{"formula": "rhombohedral Sc2SiSe", "sg": "R-3m, #166", "case": "+3% uniaxial strain along [11-20]", "xc": "r2SCAN", "volume [Å³/atom]": 21.0}
{"formula": "monoclinic Pb2CdMgCs4", "sg": "C2/m, #12", "xc": "SOGGA", "lowest optical phonon at the zone centre (negative if imaginary) [cm⁻¹]": 31.73}
{"formula": "LiGe2", "sg": "R-3m", "xc": "PET-OMat-S (machine-learned potential)", "volume [Å³/atom]": 19.9}
{"formula": "L21 AlCo2Ti", "xc": "HSE06", "remark": "doubtful", "density of states within about 0.2 eV of the Fermi level [states/eV per atom]": 0.219, "spin polarisation near the Fermi level [%]": 78.46, "largest spin moment on one atom [μB]": 1.166, "expt.": "ordered moment 0.35 μB (for Co)"}
{"formula": "hexagonal ZnCuAs", "sg": "P63mc, #186", "xc": "PBEsol", "bulk modulus [GPa]": 81}
{"formula": "Co2NiGa", "sg": "P4/mmm", "xc": "PBEsol+SOC", "density of states within about 0.2 eV of the Fermi level [states/eV per atom]": 1.257, "largest spin moment on one atom [μB]": 1.429, "largest orbital moment on one atom, in size [μB]": 0.082}
{"formula": "C4H6As10", "sg": "P21/c", "case": "at 0.5 GPa", "xc": "HSE06+D3(BJ)", "calculated band gap [eV]": 0.59}
{"formula": "orthorhombic GaZnNO", "sg": "Pca21, #29", "xc": "PBEsol", "volume [Å³/atom]": 11.6}
{"formula": "monoclinic Ge4SeTe3", "sg": "Pm, #6", "case": "+1.6% uniaxial strain along [100], other dimensions held", "xc": "evGW0@r²SCAN", "calculated smallest direct gap [eV]": 0.455}
{"formula": "Cu2CdO4", "sg": "I41/a", "xc": "vdW-DF-cx", "volume [Å³/atom]": 10.8}
{"formula": "trigonal ScNiTlF6", "sg": "P312, #149", "xc": "DD-RSH-CAM", "net moment [μB/atom]": 0.22}
{"formula": "cubic BiIn2Zr12As", "sg": "Fm-3, #202", "xc": "PBEsol", "remark": "doubtful: the average over energy may be far from the value at the Fermi level itself, and can even change the other way", "density of states within about 0.4 eV of the Fermi level [states/eV per atom]": 1.156}
{"formula": "trigonal IrZnCsCl6", "sg": "P312, #149", "xc": "PBEsol", "remark": "doubtful", "mean electron mass [m_e]": 4.15}
{"formula": "tetragonal GaCd2LiSe4", "sg": "I-42m, #121", "xc": "r2SCAN", "mean electron mass [m_e]": 0.17}
{"formula": "tetragonal Sn2LaNaO6", "sg": "P4/mmm, #123", "xc": "PBEsol", "mean electron mass [m_e]": 0.22}
{"formula": "C15b Ni4YMg", "xc": "PBEsol", "lattice constant a [Å]": 6.905, "density [g/cm³]": 7.020, "mean distance to the nearest neighbour [Å]": 2.567, "expt.": "a = 7.023 Å (C15b, 298 K, phase in as-cast multiphase alloy, some Cu on Ni sites, XRD Rietveld refinement)"}
{"formula": "cubic GeTiO3", "sg": "Pm-3m, #221", "xc": "rev-vdW-DF2+U", "mean electron mass [m_e]": 0.29}
{"formula": "tetragonal ZnMg3N2O", "sg": "P4/mmm, #123", "xc": "PBEsol", "volume [Å³/atom]": 11.1}
{"formula": "trigonal ZrSn2S4Te2", "sg": "P-3m1, #164", "case": "at 8 GPa", "xc": "LDA", "density of states within about 0.2 eV of the Fermi level [states/eV per atom]": 0.396}
{"formula": "monoclinic PdNi2Pt4Fe", "sg": "Pm, #6", "xc": "EAM (force field)", "bulk modulus [GPa]": 228}
{"formula": "orthorhombic Ga2CuIr2CrTi2", "sg": "Fmm2, #42", "xc": "r2SCAN", "net moment [μB/atom]": 0.24}
{"formula": "trigonal Pd3Pt2Si4", "sg": "P3m1, #156", "case": "at 2.5 GPa", "xc": "HSE06", "volume [Å³/atom]": 15.6}
{"formula": "trigonal In3Ir2Co", "sg": "P-3m1, #164", "xc": "r2SCAN", "remark": "doubtful", "elastic constant C44 [GPa]": 42.31, "orbital moment of the most magnetic element [μB]": 0.037, "Poisson's ratio (Hill average)": 0.365, "longitudinal speed of sound in a polycrystal [km/s]": 4.176, "transverse speed of sound in a polycrystal [km/s]": 1.924, "elastic Debye temperature [K]": 253.4}
{"formula": "C9H5N", "sg": "P-1", "xc": "r²SCAN+D3(BJ)", "energy of formation [eV/atom]": 0.27}